Computed values

vdW-DF3-opt1 gives Ir1 Li1 O6 Si2 (R3) a V/N of 8.6 Å³ per atom.

HISS gives Ca1 Cu6 Gd1 La1 (P6₃/mmc) a DOS within ~0.4 eV of EF of 0.476 states/eV per atom, a spin polarisation in the vicinity of the Fermi level of 5.26 % and a highest spin magnetic moment among all atomic sites of 7.239 μ_B.

HSE06 predicts that Cd1 Pb2 Se4 Sn1 (R3m) has a ΔEf of -0.55 eV per atom.

MS-PBEl predicts that Ga3 Mn2 Ru1 (P4/mmm) has a calculated band gap Eg of 0.00 eV.

DSH gives B2 Br5 Cl1 (Pm) (under an applied pressure of 4 GPa) a calculated Eg^dir of 6.022 eV.

HSE06 predicts that Pb2 S3 Se1 (Pmc2₁) has a V/N of 24.5 Å³ per atom.

r²SCAN+D3(BJ) predicts that TaWSSe3 (P-3m1) (at 8 GPa) has a relative change in volume ΔV/V0 of -10.67 %.

r²SCAN gives Cd6HgTe7 (R3m) an electron effective mass m* of 0.07 m_e.

PBEsol+SOC gives AmO2 (Fm-3m) a net magnetization of 1.55 Bohr magnetons per atom.

HISS predicts that Pt1 Rh2 Sc3 (P4/mmm) ((001) in-plane biaxial strain of -1%) (remark: doubtful: the k-mesh, or the interpolation on it, may be too coarse) has a DOS within ~0.2 eV of EF of 0.276 states/eV per atom, a strain-induced change in total energy of 3.563 meV/atom and a half-trace of the in-plane stress tensor (compression negative) of -3.382 GPa.

MACE-MPA-0 (machine-learned potential) predicts that Al1 Co1 Pt1 (P6̄2m) (remark: without LO-TO splitting) has a highest optical phonon frequency at Γ of 410 cm-1.

r²SCAN gives Ca2 In1 (P6̄2m) a bulk modulus K of 30 GPa.

HSE06 gives F1 Ge1 O3 Pb1 Tl1 (P6̄m2) a calculated Eg^dir of 3.854 eV.

PET-OMat-S (machine-learned potential) predicts that ScVNO (P4/mmm) has a bulk modulus K of 186 GPa.

HSE06 predicts that CdFe₂O₄ (cadmium ferrite) (Imma) (keeping the MgFe₂O₄ lattice) has an avg. NN distance at the Cd site (6 neighbors) of 2.168 angstrom.

r²SCAN-L predicts that L12 VPd₃ has a net magnetization of 0.34 Bohr magnetons per atom.

SevenNet-0+D3(BJ) (machine-learned potential) predicts that C₂₂H₁₄ (pentacene) (P1̄) (under an applied pressure of 1 GPa) has a V/N of 8.4 Å³ per atom. When C22H14 (P-1) at ambient pressure is measured, the volume is 9.94 Å³/atom (200 K, diffraction).

GFN1-xTB (tight binding) predicts that As5 B6 Sb1 (Cm) ((001) in-plane biaxial strain of +2%) has a V/N of 14.0 Å³ per atom.

PBE0-1/3 gives Ag3 Au1 K4 S8 Zr2 (C2) (+1.6% strain applied along the [001] axis) a calculated Eg^dir of 3.870 eV.

SevenNet-l3i5 (machine-learned potential) gives Bi1 Ca2 O6 Sb1 (C2/m) a VRH shear modulus G of 48.81 GPa, a Young's modulus E in the Hill approximation of 129.9 GPa, a Poisson's ratio (Hill) of 0.330, a longitudinal wave speed cL in a polycrystal of 5.739 km/s, a polycrystalline transverse sound velocity of 2.889 km/s and an elastic-constant Debye temperature TD of 396.5 K.

r²SCAN+SOC predicts that Os4FeGa5 (P4/mmm) has a net magnetization of 0.21 Bohr magnetons per atom.

r²SCAN+SOC predicts that As1 S2 Sc1 (C2/c) (remark: doubtful: it includes the strain energy of another functional's geometry) has a ΔEf of -1.14 eV per atom.

HSE06 predicts that Cu2 O3 Sr1 (Cmmm) (+3.6% shear, axes [001] and [010]) has a calculated band gap Eg of 0.00 eV.

r²SCAN+D3(BJ) predicts that VBr₃ (vanadium(III) bromide) (C2/m) (keeping the VCl₃ lattice) has a mean nearest-neighbor separation of 2.476 angstrom and an avg. NN distance at the Br site (2 neighbors) of 2.480 angstrom.